Calculations on ZnHg2Tl2S4 (space group Ibam) with HSE yield a theoretical bandgap of 1.59 eV.
Calculations on SnSi2N2 (space group Cmc21) (temperature: 300, mass of: Sn, mass: 28.0) with Boltzmann equation in r²SCAN, with Sn's mass set to 28 yield a κl,avg (300 K, BTE, r2SCAN, mass of one element modified) of 72.48 W m⁻¹ K⁻¹, a largest principal value of the r2SCAN BTE lattice thermal conductivity tensor at 300 K with the mass of one element artificially altered of 91.27 W m⁻¹ K⁻¹, a lowest directional κL at 300 K (r2SCAN, phonon BTE, mass of one element altered) of 52.62 W m⁻¹ K⁻¹, a ratio of κph along the most conductive direction to that along the least conductive at 300 K with one element assigned a different mass (Boltzmann transport, r²SCAN meta-GGA) of 1.73, a mean phonon thermal conductivity of the isotopically pure crystal at 300 K from the Boltzmann transport equation in r2SCAN, with the mass of one element altered of 75.25 W m⁻¹ K⁻¹ and an average phonon linewidth-to-frequency ratio at 300 K from the r2SCAN Boltzmann transport equation with the mass of one element modified of 0.32 %.
Calculations on ReMoU3Pa (space group P3m1) with r²SCAN+rVV10 yield a magnetic moment of 0.00 μB/atom.
With HSE, we obtain for Hf2OS3 (space group P21/m) (carriers: electrons) a HSE06 conduction-band effective mass in the light-mass direction of 0.26 m_e, an assured conduction-band density of states effective mass at the HSE06 level of 2.28 m_e, an electron Fermi-surface complexity factor calculated with the HSE06 hybrid functional of 9.3, an assured HSE06 conduction-band complexity factor of 5.6, a min[E_CB2(k) − E_CB1(k)] for k near the CBM (HSE06) of 0.03 eV and a smallest vertical energy difference, up to 5 eV, between the electron band and the next band near the conduction band edge in HSE06 of 0.03 eV.
With r²SCAN, we obtain for NaSi2 (space group P-3m1) a bulk modulus of 45 GPa.
Calculations on Cr3Tm9Sb4O28 (space group P2) (temperature: 300) with r²SCAN+U (remark: without scattering by spins) yield a maximum directional κL at 300 K from the r2SCAN+U phonon Boltzmann transport equation of 1.93 W m⁻¹ K⁻¹, a directionally averaged isotopically pure lattice thermal conductivity κ_lat at 300 K from the Boltzmann transport equation with r²SCAN+U of 1.58 W m⁻¹ K⁻¹, a κL along a at 300 K (BTE, r2SCAN+U) of 1.57 W m⁻¹ K⁻¹, a b-axis lattice thermal conductivity κl at T = 300 K from Boltzmann transport theory at the r²SCAN+U level of 1.27 W m⁻¹ K⁻¹ and a r²SCAN+U Boltzmann transport lattice thermal conductivity κ_lat along [001] at 300 K of 1.90 W m⁻¹ K⁻¹.
With r²SCAN, we obtain for VB3 (space group R-3m) a bulk modulus of 230 GPa.
With r²SCAN, we obtain for Sr3TeO6 (space group P21/c) a theoretical bandgap of 4.08 eV.
As measured, Sn4Se3S (alloy, Pnma) has a band gap of 0.99 eV (77 K). Calculations on Sn4Se3S (space group R-3m) with HSE yield a theoretical bandgap of 0.41 eV.
With G0W0 from r²SCAN, we obtain for ScRh4Zn3 (space group R-3m) a hot-electron lifetime at 2 eV (G0W0) of 8.6 fs, an inelastic mean free path (IMFP) of 2 eV electrons from G₀W₀ of 4.2 nm, an inelastic mean free path (IMFP) of 5 eV electrons from G₀W₀ of 1.8 nm, a quasihole lifetime at 2 eV from one-shot GW of 3.2 fs and an inelastic scattering length of holes at 2 eV in the G0W0 approximation of 0.6 nm.
With DD-r²SCANH with spin-orbit coupling, we obtain for CaSbS2F (space group Pca21) a theoretical bandgap of 1.52 eV.
With r²SCAN+rVV10, we obtain for Mo2Tc (space group I4/mmm) a formation enthalpy of 0.05 eV per atom.
Calculations on GaCuSi2As4 (space group Pc) with HSE yield a magnetic moment of 0.00 μB/atom.
Calculations on the (112) surface of Co6AlGe (space group P4/mmm) with r²SCAN yield a surface energy σ of 1.96 J m⁻².
Calculations on Sc(OCN)(OH)2 (space group Ima2) with HSE yield a magnetic moment of 0.00 μB/atom.
Calculations on V5TiO8 (space group Cm) with r²SCAN+U yield a bulk modulus of 193 GPa.
Calculations on RhPS (space group R3) with HSE yield a theoretical minimum direct band gap of 2.53 eV and a theoretical band gap with SOC of 2.27 eV.
With Boltzmann equation in r²SCAN, we obtain for Cs4RbSiBiAs2 (space group P21/m) (temperature: 300) a mean phonon Γ/ω at 300 K (r2SCAN BTE) of 8.33 %.
Calculations on ZnMg2F6 (space group Pnnm) (temperature: 300) with Boltzmann equation in r²SCAN yield an average κL (r2SCAN, 300 K) of 9.6 W m⁻¹ K⁻¹, a lattice contribution to the thermal conductivity along the least conducting axis at 300 K, calculated by solving the BTE with the r²SCAN functional of 6.42 W m⁻¹ K⁻¹, a ratio of κL in the most conductive direction to that in the least conductive at 300 K (Boltzmann transport, r²SCAN) of 2.18, a mean phonon Γ/ω at 300 K (r2SCAN BTE) of 1.80 % and a r2SCAN BTE coherent share of κ_lat at 300 K of 7.00 %.
With r²SCAN, we obtain for Mo3O6F2 (space group P2/m) (wavelength: 555, thickness: 200) a smallest eigenvalue of the plasma frequency tensor of 0.42 eV, an Ep,mid/Ep,max of the three principal plasma energies of 0.67, an energy width ΔE of the transparent range above the lowest plasmon resonance of 0.55 eV, an optical reflectivity at a wavelength of 555 nm of 8 %, a plasmonic figure of merit −ε′/ε″ at 555 nm of 0.00 and a L* colour parameter of 44.
Calculations on Mg2La8P3S6 (space group R-3m) (wavelength: 555, thickness: 200) with GGA-PBEsol yield a CIELAB red–green component of -4, a CIELAB b* of -11, a chroma of 12, a planar-surface αs of 51 %, a daylight transmittance at a film thickness of 200 nm of 2 % and a width of the energy window where the principal components of Re ε differ in sign of 0.00 eV.
Calculations on Co2NiTe4 (space group C2/m) with r²SCAN yield a formation enthalpy of -0.12 eV per atom.
Calculations on a (11-22)-oriented surface of hexagonal MoU2 with r²SCAN+rVV10 yield a surface energy σ of 2.61 J m⁻².
Calculations on the (0001) surface of Mn2SbTe (space group P-6m2) with r²SCAN yield a work function of 4.67 eV.